Calculated properties

Q: What does r²SCAN give for tetragonal Co<sub>4</sub>Cu (I4/m)?
A: The formation energy from the elements is 0.07 eV/atom.

Q: What does PBEsol give for low cristobalite (SiO<sub>2</sub>)?
A: The mean atomic volume is 14.9 Å³/atom.
When SiO2 (P41212) is measured, the volume is 14.35 Å³/atom (diffraction).